Calculated properties

Crystal  Symmetry  System  Method  Result  expt.
monoclinic calcium diselenite  C2/c  -  GGA-PBEsol  cell parameter a 8.161 Å; b-axis lattice constant 11.61 Å; unit-cell parameter c 6.008 Å; ρ 3.652 g/cm3; mean nearest-neighbour distance 1.780 Å; β (conventional cell) 117.4 degrees  -
Ruddlesden-Popper Ca3Ti2O7  -  ε_biax = +1.5% in the (001) plane  r²SCAN  cell parameter a 19.75 Å; b-axis lattice constant 5.497 Å; unit-cell parameter c 5.375 Å; ρ 3.732 g/cm3; mean nearest-neighbour distance 2.051 Å; shortest center-to-vertex distance in the O coordination polyhedron 1.935 Å  Ca3Ti2O7 (Cmc21): a = 19.507 Å (295 K, powder XRD, on the paper's own axes); unstrained Ca3Ti2O7 (Cmc21): density = 3.75 g/cm³ (annealed at 1200 C)
CaSbAsO6  P312  -  HSE  cell parameter a 5.051 Å; unit-cell parameter c 5.092 Å; ρ 4.911 g/cm3; mean nearest-neighbour distance 1.919 Å  -
tetragonal Ca2CuGa3Al4  P-4m2  -  r²SCAN  cell parameter a 4.175 Å; unit-cell parameter c 11.02 Å; ρ 3.986 g/cm3; mean nearest-neighbour distance 2.675 Å  -
Nb3VCrN5  R3m  -  r²SCAN  cell parameter a 3.092 Å; unit-cell parameter c 36.74 Å; ρ 7.399 g/cm3; mean nearest-neighbour distance 2.123 Å  -
orthorhombic iodine pentafluoride  Cmc21  at 2 GPa  HSE06+D3  cell parameter a 6.346 Å; b-axis lattice constant 6.811 Å; unit-cell parameter c 8.279 Å; ρ 4.119 g/cm3; mean nearest-neighbour distance 1.862 Å; shortest center-to-vertex distance in the I coordination polyhedron 1.814 Å  IF5 (C2/c) at ambient pressure: density = 3.678 g/cm³ (273.15 K)
tetragonal Cu2CdSiSe4  I-42m  -  r²SCAN  cell parameter a 5.735 Å; unit-cell parameter c 10.89 Å; ρ 5.410 g/cm3; mean nearest-neighbour distance 2.377 Å  -
Cu2CdGeTe4  I-4  -1.5% biaxial strain in the (001) plane  r²SCAN  cell parameter a 6.033 Å; unit-cell parameter c 12.48 Å; ρ 6.014 g/cm3; mean nearest-neighbour distance 2.601 Å; shortest center-to-vertex distance in the Te coordination polyhedron 2.555 Å; longest Te bond length in the first coordination shell 2.799 Å  unstrained Cu2CdGeTe4 (stannite, I-42m): density = 6.12 g/cm³ (300 K, X-ray)